DFT results

tetragonal PrRuSi (P4/nmm, tetragonal); r²SCAN; atomic volume 21.0 Å^3/atom; vs observed: volume 20.15 Å³/atom (diffraction)
rhombohedral Hf₂NSn (R3m, rhombohedral); r²SCAN; atomic volume 16.6 Å^3/atom
MgPuN2 (C2/m); r²SCAN; atomic volume 13.6 Å^3/atom
Ag4BeF6 (Cc); r²SCAN; atomic volume 13.6 Å^3/atom
Nb2CoIr9 (P4/mmm); r²SCAN; atomic volume 14.4 Å^3/atom
trigonal Fe₄TaTi (P-3m1, trigonal); r²SCAN; atomic volume 13.4 Å^3/atom
Ac2O(CN2)2 (C2/c); r²SCAN; atomic volume 15.2 Å^3/atom
orthorhombic In₃MgZr₂ (Cmmm, orthorhombic); r²SCAN; atomic volume 21.8 Å^3/atom
monoclinic CuSeO₃ (copper(II) selenite) (P2₁/m, monoclinic); r2SCAN+U+rVV10; atomic volume 13.7 Å^3/atom; vs observed: CuSeO3 (P-1): volume 13.20 Å³/atom (diffraction)
orthorhombic LiPaS₃Tl (Cmcm, orthorhombic); r²SCAN; atomic volume 25.2 Å^3/atom
AgAu2In2 (Pmmn); r²SCAN; atomic volume 21.1 Å^3/atom
monoclinic S₄TiZr₂ (C2/m, monoclinic); r²SCAN; atomic volume 19.4 Å^3/atom
monoclinic HfLi₂Se₃ (C2/m, monoclinic); r²SCAN; atomic volume 20.5 Å^3/atom
triclinic F₄SnZn (P1, triclinic); r²SCAN; atomic volume 14.6 Å^3/atom
monoclinic F₁₀PaRb₄ (C2/m, monoclinic); r²SCAN; atomic volume 20.0 Å^3/atom
η-carbide CCo₆Mo₆; r²SCAN; atomic volume 12.4 Å^3/atom